DFT results

[PBEsol] hexagonal Hf5Ge3 in P63/mcm, #193: mass per unit volume = 12.41 g/cm³, signed distance to the hull of all other phases (positive above) = 2 meV per atom, total density of states (TDOS) at EF = 0.39 per eV per atom
[HSE06] Li4CaSb2 in R-3m: calculated energy band gap = 1.22 eV
[the RPA on a reaction (on r2SCAN's orbitals)] Rb2AlH5 in P4/mmm: energy cost of H2 loss within the random-phase approximation (RPA) = 0.90 eV per molecule
[r2SCAN] triclinic LiCo(PO4)(OH) in P-1, #2: bulk modulus K = 118 GPa
[r2SCAN+rVV10] LiOH in P4/nmm: modulus of elasticity in shear = 12 GPa, elastic modulus = 32 GPa
[r2SCAN] cubic Cs2LiBiF6 in Fm-3m, #225, (210) slab: surface energy = 0.27 J m-2
[r2SCAN] cubic TcSi in P213, #198: modulus of elasticity in shear = 107 GPa, elastic modulus = 280 GPa
[r2SCAN] Li6MgGa2 in R-3m, (01-12) surface: surface energy = 0.69 J m-2
[r2SCAN] Mn2Al13 in P-1, (1-10) surface: vacuum work function = 4.26 eV
[PBEsol] orthorhombic ScZr2N in Cmmm, #65: mass per unit volume = 5.66 g/cm³, signed distance to the hull of all other phases (positive above) = 78 meV per atom, total density of states (TDOS) at EF = 0.70 per eV per atom
[r2SCAN] C15b Laves phase CaMgNi4: mass per unit volume = 5.93 g/cm³, signed distance to the hull of all other phases (positive above) = 7 meV per atom, cohesive energy of the solid = 3.87 eV atom⁻¹, total density of states (TDOS) at EF = 0.71 per eV per atom
[DD-RSH-CAM with spin-orbit coupling] triclinic Rb2Se2O5 in P1, #1: offset of the lowest direct gap above the band gap calculated with DD-RSH-CAM = 0.09 eV
[r2SCAN] Co3Pt in Pm-3m: net spin moment = 1.59 μB per atom
[HSE06] tetragonal Rb2AgVCl6 in I4/m, #87 (remark: the magnetic order is undecided): highest magnetic moment on any atom = 1.76 μ_B, saturation magnetisation μ_0M_s = 0.00 T, energy of the lowest non-ferromagnetic order relative to the ferromagnetic state = 0.0 meV per magnetic atom
[r2SCAN] LaRhTe in F-43m: net spin moment = 0.00 μB per atom
[HSE06] RuB4 in Pmmn: calculated energy band gap = 0.00 eV
[G0W0 from r2SCAN] Li3MoO4 in P-1, start: r²SCAN: minimum direct gap from r²SCAN-based G₀W₀ = 2.52 eV, minimum direct gap minus fundamental gap from G0W0 on top of r2SCAN = 0.13 eV
[r2SCAN] Li5SbO5 in C2/m: modulus of elasticity in shear = 72 GPa, elastic modulus = 175 GPa
[r2SCAN+rVV10] orthorhombic ordered Mg0.5Hg0.5Se in Pmn21, #31: cell volume per atom = 27.4 Å³/atom
[r2SCAN] orthorhombic Ti6SiC4 in Cmcm, #63: modulus of elasticity in shear = 149 GPa, elastic modulus = 359 GPa
[r2SCAN] TiRe3 in Immm: mass per unit volume = 16.99 g/cm³, signed distance to the hull of all other phases (positive above) = 56 meV per atom, cohesive energy of the solid = 7.11 eV atom⁻¹, total density of states (TDOS) at EF = 0.61 per eV per atom
[r2SCAN+DMFT at 600 K with a fixed double counting, paramagnetic] tetragonal Fe4Pt in I4/mmm, #139, double counting: fixed, bands: r2scan, kelvin: 600: PM-state E_gap (DMFT) = 0.0 eV, largest long-time local moment (z component, paramagnetic DMFT) = 2.30 μ_B, largest DMFT instantaneous on-site magnetic moment (z component) = 2.63 μ_B
[r2SCAN] tetragonal V5Ge2B in I4/mcm, #140: modulus of elasticity in shear = 124 GPa, elastic modulus = 309 GPa
[r2SCAN] hexagonal AuTaS2 in P-6m2, #187: cell volume per atom = 18.6 Å³/atom
[r2SCAN] tetragonal BeAl2SiN4 in I-4, #82, (112) slab: surface energy = 2.99 J m-2
[r2SCAN] orthorhombic Mn2ZnN in Cmcm, #63, (001) slab: vacuum work function = 4.11 eV
[AFQMC on the volume (with the RPA's size correction)] cubic antiperovskite Ca3PN: auxiliary-field QMC bulk modulus B = 63.7 GPa, equilibrium volume V0 from auxiliary-field QMC = 20.95 Å³/atom, auxiliary-field quantum Monte Carlo correction to the volume = 1.8 %; vs measured: volume = 21.16 Å³/atom (diffraction)
[r2SCAN] WC-type RuB: E_f = -0.36 eV atom⁻¹
[r2SCAN] tetragonal Sr2CuO2Se in P4/mmm, #123, (102) slab: surface energy = 0.86 J m-2
[r2SCAN+U] Cu2FeO2(BO3) in P21/c: net magnetisation per magnetic atom with non-collinear spins allowed = 0.00 μ_B
[r2SCAN] tetragonal AgInSiS4 in I-4, #82: mass per unit volume = 3.71 g/cm³, signed distance to the hull of all other phases (positive above) = 2 meV per atom, cohesive energy of the solid = 3.77 eV atom⁻¹
[r2SCAN] Ti4H9 in I4/mmm: mass per unit volume = 3.86 g/cm³, signed distance to the hull of all other phases (positive above) = 46 meV per atom, cohesive energy of the solid = 3.52 eV atom⁻¹, total density of states (TDOS) at EF = 0.46 per eV per atom